Simulation summary

| formula | symmetry | experimental value | functional | pressure coefficient of the highest-frequency mode [cm-1/GPa] | −d ln ω_max/d ln V | minimum Grüneisen coefficient of vibrational modes with wavenumbers of at least 50 cm-1 | volumetric elastic modulus [GPa] |
|---|---|---|---|---|---|---|---|
| BaPt₂S₃ | #92 | - | r2SCAN | 9.1 | 1.44 | -0.9 | 70 |
| filled skutterudite SrFe₄Sb₁₂ | - | bulk modulus = 91 GPa (filled skutterudite, 300 K, high-pressure synchrotron powder XRD) | r2SCAN | 7.1 | 1.98 | -2.3 | 72 |
| BeGeAsP | #9 | - | r2SCAN | 11.6 | 1.65 | -0.5 | 84 |
| Pr₂Ti₂O₅S₂ | #139 | - | r2SCAN | 7.8 | 1.14 | -0.18 | 130 |
| Sr₆N₂Te₃ | #139 | - | r²SCAN+rVV10 | 5.2 | 0.45 | 0.44 | 41 |
| BaNb₄O₁₁ | #182 | - | r2SCAN | 5.1 | 1.00 | -1.7 | 171 |
| Zn₂GaO₂N | #36 | - | r2SCAN | 5.1 | 1.14 | -0.9 | 160 |
| olivine-type Er₂ZnS₄ | - | - | r2SCAN | 6.8 | 1.35 | -1.2 | 74 |